DFT results

Heusler Co2FeGe [Fm-3m] by DFT-r2SCAN => width of the clear window above the lowest plasmon 0.08 eV, width of the hyperbolic range of photon energy 0.00 eV, chroma C* 20, lightness L* 84, redness a* -13, yellowness b* 15
Ca2AlO3Br [P4/nmm] by DFT-r2SCAN => density 3.74 g/cm³, energy above competing phases 10 meV/atom, cohesive energy 5.60 eV/atom
Pr5Si4 [P41212] by r²SCAN, harmonic => top of the phonon spectrum by r2SCAN 343 cm⁻¹, lowest phonon among the waves that double the cell (negative if imaginary) by r2SCAN 27 cm⁻¹, ratio of the lowest phonon gap's upper edge to its lower (1 if there is no gap) by r2SCAN 1.31, harmonic heat capacity per volume at 298 K by r2SCAN 1.445 MJ/(m³·K)
GeSi3Tb4 [Pmm2], gap: HSE06, wavelength: 365, period: 100, width: 30, height: 225 by Meep, on r²SCAN => wire-grid extinction ratio at 365 nm 51.2 dB, wire-grid transmittance at 365 nm 55 %
BaK2O2 [P-3m1] by a fit to the RPA's screening (on r²SCAN's bands) => inverse range of the screening 1.31 Å⁻¹
As2Ba2Cd (130) surface [Cmc21] by DFT-r2SCAN => ionization potential 3.24 eV
ThRu2Si2 [I4/mmm] by rev-vdW-DF2 => formation energy -0.91 eV/atom
GaGeMg4Pt2 [P4/mmm] by DFT-r2SCAN => ratio of the second-greatest to the greatest of the three principal plasma energies 1, share of sunlight that a flat surface absorbs 20 %, transmittance of daylight through a film 10 nm thick 23 %, plasmonic quality −ε1/ε2 at 633 nm 1.18, reflectance at 633 nm 77 %, contrast of the reflectance between polarisations at 633 nm 0 points
rock-salt BaO [Fm-3m] by a model fitted to full electron-phonon transport (PBEsol, on bands fitted to HSE06's, with spin-orbit coupling) => best power factor with holes, as a mean over directions, by a model fitted to full matrix elements 6.5 μW/(cm K²)
RbAlO2 [Fd-3m] by DFT-r2SCAN => magnetic moment 0.00 μB/atom
NdGaO3 [Pnma] by r²SCANh (remark: 4f moments left out) => magnetic moment 0.00 μB/atom
CoO4SmSr [I4mm] by r²SCANh (remark: 4f levels left out) => calculated least direct gap 2.47 eV, calculated band gap with spin-orbit coupling 2.08 eV
O4SiSn [P3121] by DFT-HSE06 => calculated band gap 4.87 eV
antimony telluride (Sb2Te3) [Pnma], temperature: 600, bands: hse06, carriers: electrons, doping: 19 by phonons at Γ and the response to a field (r²SCAN+rVV10) => static permittivity, as AMSET was given it 97.2, polar phonon's effective energy 15 meV
Ta3Ti [Fm-3m] by DFT-r2SCAN => magnetic moment 0.29 μB/atom
Ho3Pd3Ga8 [Immm], (001) surface by DFT-r2SCAN => work function 3.91 eV
Na2PRb [Pmmn] by r²SCAN+rVV10 => volume 29.2 Å³/atom
zinc blende indium antimonide [F-43m] by r²SCAN+rVV10 with the gap of HSE06, with independent particles => film's extinction coefficient k at 365 nm 1.69, film's refractive index n at 365 nm 3.83
Ag2NdSi2 [I4/mmm] by DFT-r2SCAN (remark: 4f levels left out) => calculated band gap 0.00 eV
AlCu2GaO4 [P-3m1] by DFT-r2SCAN => lattice thermal conductivity in its best direction at 300 K by the Boltzmann equation in r2SCAN 52.48 W/(m K), rise in the lattice thermal conductivity in r2SCAN at 300 K with one isotope of each element 1.6 %
N2OTi6 (102) surface [Pnnm] by DFT-r2SCAN => surface energy 2.54 J/m2
AlNOZn [Pmc21] by DFT-r2SCAN => lattice thermal conductivity in its best direction at 300 K by the Boltzmann equation in r2SCAN 40.43 W/(m K)
O5Sc2Zr [Pnma] by DFT-r2SCAN (remark: without LO-TO splitting) => highest zone-center phonon 718 cm-1
CaFe2O4-type NaO4Ru2 by DFT-r2SCAN => density 6.46 g/cm³, energy above competing phases 6 meV/atom, cohesive energy 4.87 eV/atom, states at Fermi level 0.28 per eV per atom
Bi4S3Te3 [R3m] by HSE06+D3 => formation energy -0.33 eV/atom
CeMo2O8 [P-3m1] by DFT-HSE06 => calculated least direct gap 3.69 eV
Be3Te4Zn [I-42m], temperature: 300 by Boltzmann equation in r²SCAN+rVV10 => mean lattice thermal conductivity at 300 K by the Boltzmann equation in r2SCAN 23.01 W/(m K), lattice thermal conductivity in its worst direction at 300 K by the Boltzmann equation in r2SCAN 21.30 W/(m K), ratio of the best direction's lattice thermal conductivity to the worst's at 300 K by the Boltzmann equation in r2SCAN 1.12, mean width of the phonons, as a share of their frequency, at 300 K by the Boltzmann equation in r2SCAN 0.43 %, share of the lattice thermal conductivity that is tunnelling between modes at 300 K by the Boltzmann equation in r2SCAN 0.32 %
Cu3MgO14V4 [P1] by r²SCAN+U => free path beyond which half of the heat is carried at 300 K by the Boltzmann equation in r2SCAN+U 2.9 nm, share of the heat-carrying phonons' scattering that is by four-phonon collisions at 300 K by the Boltzmann equation in r2SCAN+U 34.7 %
Ba2Bi3 [Immm] by r²SCAN+rVV10 => volume 38.5 Å³/atom [measured: volume = 38.43 Å³/atom (293 K, diffraction)]
CaMgS2 [R-3m] by DFT-HSE06 => calculated band gap 3.79 eV
Ga2SbSe4 [P4/nnc] by G0W0 with spin-orbit coupling => calculated band gap 2.64 eV
GeS5Sc5 [C2/m] by linear response in r²SCAN => electron-phonon coupling λ 0.18